Calculated properties

compound	space group	case	functional	remark	heat of formation [eV per atom]	expt.
Sn2GeSeTe2	P3m1	-	GGA-PBE	doubtful: it includes the strain energy of another functional's geometry	-0.24	-
Mn2CoNi	P4/mmm	-	MACE-MPA-0 (machine-learned potential)	-	-0.05	-
Y2BiNbO7	Imma	-	GGA-PBE	-	-2.78	-
In3GaO6	R32	-	GGA-PBEsol	-	-1.72	-
Hf2ZrC3	P2/m	-	PET-OMat-S (machine-learned potential)	-	-0.97	-
Sn3Si5	Pm	-	GGA-PBE	-	0.13	-
WMo	P2/m	-	revTPSS	doubtful: it includes the strain energy of another functional's geometry	0.00	-
MoSeTe	P63mc	-	PET-OMAD-S+D3(BJ) (machine-learned potential)	-	-0.46	-
MnP-type ZrTe	-	-	GGA-PBE	-	-0.89	-
Ga3P2As	P3m1	-	vdW-DF-cx	doubtful: it includes the strain energy of another functional's geometry	-0.36	-
Cd6Hg2MgZnSe10	P1	-	PET-OMat-S (machine-learned potential)	-	-0.60	-
Ti2Sn2S7Se	Cm	-	LDA	doubtful: it includes the strain energy of another functional's geometry	-0.93	-
InGaAl2As2Sb2	Fmm2	-	r2SCAN+D3(BJ)	doubtful: it includes the strain energy of another functional's geometry	-0.33	-
In2Ga2AlPAs4	Cm	-	r²SCAN	-	-0.46	-
Sc2GaAl3N6	Cm	-	GGA-PBEsol	-	-1.30	-
Mo2SeTe3	Pmm2	-	r²SCAN	doubtful: it includes the strain energy of another functional's geometry	-0.41	-
RuNi3	Pmmn	-	GGA-PBEsol	-	0.11	-
orthorhombic NiGe	Pnma	-	LDA	doubtful: it includes the strain energy of another functional's geometry	-0.32	-
Hf3CN2	P2/m	-	optB88-vdW	doubtful: it includes the strain energy of another functional's geometry	-1.86	-
Bi3Se4	R-3m	-	r2SCAN+rVV10	-	-0.34	formation enthalpy -204.5 kJ/mol (powder, 298 K, EMF of concentration cells)
Sn2PtS2Se4	Cm	-	PET-OMAD-S+D3(BJ) (machine-learned potential)	-	-0.45	-
Ga2PAs	P3m1	-	PET-OMAD-S (machine-learned potential)	-	-0.34	-
Nb3AlCN3	Pmm2	-	LAK	doubtful: it includes the strain energy of another functional's geometry	-0.87	-
Mo6C5	C2/m	-	PET-OMAD-S (machine-learned potential)	-	-0.06	-
Pd4S	P-421c	-	r²SCAN	-	-0.22	formation enthalpy -67 kJ/mol (298 K)
PtNiCuAl3	P4mm	-	r²SCAN	-	-0.65	-
SnPS3	R-3	2D slab, 1L	SCAN	doubtful: it includes the strain energy of another functional's geometry	-0.35	-
Sc3BiO4S2	Amm2	-	MACE-MPA-0 (machine-learned potential)	-	-2.49	-
Mg3Au	P6_3/mmc	-	GGA-PBEsol	-	-0.40	-
Si3GeO8	P3	-	WC	doubtful: it includes the strain energy of another functional's geometry	-2.46	-
InAlO3	R3c	-	RPBE	doubtful: it includes the strain energy of another functional's geometry	-2.04	-
NaLiAg6I8	F-43m	-	GGA-PBEsol	-	-0.59	-